First-principles data

Within HSE06@PBE, a wurtzite gallium antimonide(11-20) slab (P6₃mc) (8.6 Å thick film) is found to have a calculated min. direct gap of 1.809 eV. Experiment gives GaSb (P63mc) a band gap of 0.84 eV (nanostructure, monochromated valence EELS onset). W2S3Se (Cm) was studied in HSE06@PBE, where its calculated min. direct gap equals 2.026 eV. The (010) surface of beta-Ag2Te (P21/c) (6.6 Å film) was studied in DFT-PBEsol, where its calculated min. direct gap equals 0.479 eV. Within DFT-r2SCAN, a hexagonal-diamond germanium(11-20) slab (P6₃/mmc) (H-terminated 6.0 Å slab) is found to have a calculated min. direct gap of 2.620 eV.